DFT results

GeHf5N8 in R-3m was studied in PET-OMat-S (machine-learned potential), where its polycrystalline shear modulus in the Voigt-Reuss-Hill approximation equals 70.21 GPa, its VRH Young's modulus equals 188.9 GPa, its C11 equals 349.3 GPa, its C12 equals 155.7 GPa, its C13 equals 128.1 GPa and its C33 equals 313.3 GPa.
Within SevenNet-0 (machine-learned potential), zinc-blende tantalum mononitride in F-43m is found to have a volume per atom of 13.5 Å^3/atom. In experiments on TaN (P6/mmm), the volume is 11.31 Å³/atom (diffraction).
MoO4W in P-6m2 (biaxial ε∥ = -1%, (0001) plane) was studied in HSEsol, where its theoretical band gap Eg equals 1.33 eV.
Within PBE, BFN in Amm2 (biaxial ε∥ = +0.8%, (001) plane) is found to have a theoretical band gap Eg of 0.00 eV.
F11LiNiZr2 in C2/m was studied in PBE+U, where its length of lattice vector a equals 8.915 Å, its unit cell dimension b equals 6.639 Å, its cell length c equals 7.860 Å and its interaxial angle β in the conventional cell equals 117.1 °.
Within LDA, Hf2S3Se5Zr2 in P3m1 (biaxial ε∥ = +2%, (0001) plane) (remark: doubtful: the gap is so narrow that the bands may be inverted) is found to have a conduction-band effective mass of 0.49 m_0.
Within PBEsol, Ag3Cu5O4 in C2 is found to have a theoretical band gap Eg of 0.33 eV.
Within PET-OMat-S (machine-learned potential), HgMgSe2 in P3m1 is found to have a formation energy per atom of -0.71 eV per atom.
AlBGaN3 in P3m1 (at 12 GPa) was studied in r2SCAN, where its volume per atom equals 8.8 Å^3/atom.
Within PBEsol, WMo3Ni2Pt2 in Pmm2 (on the lattice of WMo3Ir2Pt2) is found to have an average nearest-neighbor distance of 2.720 Å and a ⟨dNN⟩ (Ni site, 12-fold coordination) of 2.745 Å.
Within PBE+D3(BJ), BiSbTe3 in R3m (biaxial ε∥ = -1.5%, (0001) plane) is found to have an E_strained − E_unstrained of 3.165 meV/atom and a mean in-plane stress σ∥ (positive = tensile) of -1.052 GPa.
Al7MoPt3W in P312 (biaxial ε∥ = -4.5%, (11-20) plane) was studied in r2SCAN, where its εzz (z normal to the (11-20) plane) equals 5.290 %.
shandite-type Pb2Rh3Se2 (at 2 GPa) was studied in PBEsol, where its volume per atom equals 19.1 Å^3/atom.
Within WC, EuNaZn2 in P4/mmm (at 1.5 GPa) is found to have a density of states within about 0.4 eV of the Fermi energy of 1.042 states/eV per atom and a largest atomic spin magnetic moment of 6.740 μB.
Al2N3Y in P-3m1 was studied in PET-MAD-S 1.6 (machine-learned potential), where its formation energy per atom equals -1.42 eV per atom.
Mn3S2Te in P3m1 was studied in optB86b-vdW (remark: not the ground state), where its magnetic moment equals 2.41 μB/atom.
Within PBEsol, Pb2SnNb3O9 in P-3m1 is found to have a formation energy per atom of -2.03 eV per atom.
A 2D sheet of tungsten telluride was studied in PBEsol, where its electron affinity χ equals 3.54 eV.
Bi3SbSTe5 in P1 was studied in r2SCAN+D3(BJ), where its conduction-band effective mass equals 0.16 m_0.
LaNa2O4Y in C2/m (-3% strain along [100], no Poisson relaxation) was studied in HSE06@PBE, where its theoretical minimum direct band gap equals 5.871 eV.
K2TiMoO6 in Amm2 was studied in PBE, where its conduction-band effective mass equals 1.02 m_0.
Within PBEsol, yttrium oxytelluride in I4/mmm (biaxial ε∥ = -1%, (001) plane) is found to have a harmonic mean of the directional hole effective masses of 0.395 m_0, an E_strained − E_unstrained of 2.696 meV/atom and a mean in-plane stress σ∥ (positive = tensile) of -2.248 GPa.
Within WC, Cd2SeTe in P-4m2 is found to have a volume per atom of 30.9 Å^3/atom.
Br3K4P3 in Cm was studied in PBE, where its formation energy per atom equals -0.94 eV per atom.